Calculated properties

Compound, Symmetry, Case, Functional, Remark, Result, experiment
ordered CdS0.75Te0.25, Cm, -, HSE06, -, calculated band gap 1.29 eV, -
strontium silver arsenide (Sr2AgAs), R-3m, on the lattice of Sr2AgP, TPSSh, -, calculated band gap 0.72 eV, -
ordered Sc0.5In0.5N, Pmma, -, PBEsol, doubtful, mean electronic relative permittivity 7.479; long-wavelength refractive index (mean over directions) 2.735, -
sodium lithium tin iodide (NaLiSn2I6), R3, -, HSE06, -, elastic constant C13 4.88 GPa; elastic constant C33 13.12 GPa; elastic constant C44 5.17 GPa; Poisson's ratio (Hill average) 0.273; longitudinal speed of sound in a polycrystal 1.796 km/s; transverse speed of sound in a polycrystal 1.004 km/s, -
Zn3Cd2S3Te2, R3m, -, r2SCAN, -, lattice constant a 4.132 Å; lattice constant c 51.40 Å; density 5.061 g/cm³; mean distance to the nearest neighbour 2.451 Å, -
SiO2, I4/m, -, r2SCAN, without LO-TO splitting, highest zone-center phonon frequency 985 cm-1, SiO2 (P42/mnm): highest zone-centre phonon = 966.2 cm⁻¹ (Raman)
molybdenum zinc carbide (Mo2ZnC), P-6m2, -, PBEsol, -, volume 12.7 Å³/atom, -
intermetallic NiCu2Al3, P-3m1, -, PET-OMat-S (machine-learned potential), -, formation energy -0.36 eV/atom, -
Sr3SSe2, Immm, -, PBEsol+D3, -, calculated smallest direct gap 2.746 eV, -
ZnBaTe2O7, Ama2, "-3% biaxial strain in the (001) plane, other dimensions held", MACE-MPA-0 (machine-learned potential), without LO-TO splitting, highest zone-center phonon frequency 771 cm-1, -
Ga2In2AsSb3, P-4m2, -, PET-OMAD-S (machine-learned potential), without LO-TO splitting, highest zone-center phonon frequency 212 cm-1, -
mercury tungsten oxide (HgWO4), I41/a, -, r2SCAN, -, formation energy -1.65 eV/atom, HgWO4 (C2/c): formation enthalpy = -937 kJ/mol (298 K)
intermetallic MgPd2Au, C2/m, -, r2SCAN, -, density of states within about 0.4 eV of the Fermi level 0.473 states/eV per atom; highest zone-centre vibration of the computed cell 240.1 cm⁻¹, -
barium strontium lead telluride (Ba2SrPbTe4), P2/m, -, PBEsol, without LO-TO splitting, highest zone-center phonon frequency 129 cm-1, -
manganese indium boride (Mn2InB2), Cmmm, -, PBEsol+SOC, -, calculated band gap 0.00 eV, -
intermetallic Cu3Ti, Fm-3m, -, HSE06, -, calculated band gap 0.00 eV, -
indium gallium zinc oxide (InGaZnO4), Imma, -, HSE03, -, calculated band gap 3.13 eV, "InGaZnO4 (R-3m): band gap = 3.27 eV (powder, optical gap)"
Rb2SCl6, Fm-3m, +1% uniaxial strain along [111], r2SCAN, -, lowest optical phonon at the zone centre (negative if imaginary) 51.06 cm⁻¹; mean electronic relative permittivity 3.430; long-wavelength refractive index (mean over directions) 1.852; birefringence (extraordinary less ordinary index) -0.009, -
B4N2PAs, R3m, -1.5% uniaxial strain along [0001], PET-MAD-S 1.6 (machine-learned potential), -, volume 9.1 Å³/atom, -
silver gold sulfide (AgAuS), P21/m, "+2% biaxial strain in the (100) plane, other dimensions held", r2SCANh, -, calculated smallest direct gap 1.050 eV, -
copper indium manganese selenide (Cu2InMnSe4), I-42m, -, r2SCAN, -, lowest optical phonon at the zone centre (negative if imaginary) 61.75 cm⁻¹, -
AlNaRbCsH6, F-43m, -0.5% biaxial strain in the (001) plane, r2SCAN, -, lowest optical phonon at the zone centre (negative if imaginary) 86.15 cm⁻¹; mean electronic relative permittivity 3.290; long-wavelength refractive index (mean over directions) 1.814; birefringence (extraordinary less ordinary index) 0.003, -
indium gallium aluminum oxide (InGa2AlO6), R-3, at 2.5 GPa, r2SCAN, -, lowest optical phonon at the zone centre (negative if imaginary) 117.6 cm⁻¹; mean lattice thermal conductivity at 300 K 8.015 W/(m K); lattice thermal conductivity across the c axis at 300 K 8.339 W/(m K); mean lattice thermal conductivity at 300 K with a single isotope of each element 8.031 W/(m K), -
In2CCl2, P-3m1, -, HSE06, -, calculated smallest direct gap 1.763 eV; elastic constant C11 132.4 GPa; elastic constant C12 37.38 GPa; elastic constant C13 0.84 GPa; elastic constant C33 3.00 GPa; elastic constant C44 0.18 GPa, -
Li2Na2STe, P4mm, -, PBEsol, -, formation energy -0.88 eV/atom, -
rubidium scandium manganese chloride (RbScMnCl6), P312, -, LDA, doubtful: it includes the strain energy of another functional's geometry, formation energy -1.97 eV/atom, -
iron cobalt germanide (Fe2CoGe), P4/mmm, -, HSE06, doubtful, lowest optical phonon at the zone centre (negative if imaginary) 172.4 cm⁻¹, -
Hf2MnIr, Fm-3m, -, r2SCAN+rVV10, -, density of states within about 0.2 eV of the Fermi level 0.157 states/eV per atom, -
YInAl2N4, I-4, -, TASK, -, mean electron effective mass 0.29 m_e, -
intermetallic HfPt2Zn, P4/mmm, -, HSE06, -, density of states within about 0.2 eV of the Fermi level 0.293 states/eV per atom, -
intermetallic ZrVW2, P4/mmm, on the lattice of NbVW2, HSE06, -, density of states within about 0.2 eV of the Fermi level 0.964 states/eV per atom; mean Fermi velocity 5.374 10⁵ m/s, -
intermetallic NbCo4Al, F-43m, -, WC, doubtful: it includes the strain energy of another functional's geometry, formation energy -0.27 eV/atom, -